Calculated properties

Li3Zn (Fm-3m, cubic)
functional: PET-OMAD-S (machine-learned potential)
remark: without LO-TO splitting
top zone-centre optical mode: 369 cm⁻¹

HfCl3 (P63/mcm), at 2 GPa
functional: LDA
computed bandgap energy: 0.00 eV

rock salt RbBr
functional: GW (G0W0 from PBE)
computed bandgap energy: 6.78 eV
experiment: band gap = 7.5 eV (at an uncertain temperature)

WGeSi (Cm), -4.5% uniaxial strain along [010], other dimensions held
functional: PBEsol
average DOS within approximately ±0.4 eV of the Fermi level: 0.210 states/eV per atom
E_strained − E_unstrained: 38.62 meV/atom
longitudinal stress in uniaxial tension (+) or compression (−): -19.99 GPa